First-principles data

With a learned potential, quasi-harmonic to first order, on a structure that the potential relaxed and DFT didn't, we obtain for K2LiCuF6 in Fm-3m a mean linear thermal expansion at 300 K by a learned potential of 30.7 10⁻⁶/K, a mean Grüneisen parameter at 300 K by a learned potential of 1.74, a thermal pressure coefficient at 300 K by a learned potential of 5.06 MPa/K, a thermal expansion along a at 300 K by a learned potential of 30.7 10⁻⁶/K, a thermal expansion along b at 300 K by a learned potential of 30.7 10⁻⁶/K and a thermal expansion along c at 300 K by a learned potential of 30.7 10⁻⁶/K.
Calculations on Pr4O5Se in Pm, No. 6 with DFT-HSE06 (remark: 4f levels left out) yield a calculated band gap of 4.0 eV.
With DFT-HSE06, we obtain for SnCaSb2Br4 in P21/m, No. 11 a calculated least direct gap of 1.65 eV.
With r2SCAN+rVV10, we obtain for SnK2Cl6 in R-3, No. 148 a net moment of 0.0 μB per atom.
Calculations on A15 Nb3Sb with DFT-r2SCAN yield a density of 9.03 g/cm³ and a states at Fermi level of 0.32 per eV per atom. Experimentally, it has a density of 9.126 g/cm³ (β-W).
Calculations on tetragonal BaO2 with DFT-HSE06 yield an energy of formation of -1.9 eV per atom. When it is measured, the formation enthalpy is -634.2 kJ/mol (298 K, Kubaschewski thermochemical tables).
Calculations on Al5CuLi in P4/mmm, No. 123 with DFT-r2SCAN yield a share of sunlight that a flat surface absorbs of 27 %, a plasmonic quality −ε1/ε2 at 250 nm of 2.08, a reflectance at 250 nm of 76 %, a transmittance of daylight through a film 10 nm thick of 10 %, a contrast of the reflectance between polarisations at 250 nm of 1 points and a ratio of the second-greatest to the greatest of the three principal plasma energies of 1.
With r2SCAN+rVV10, we obtain for Pa5SiSb3 in P63/mcm an energy of formation of -0.6 eV per atom.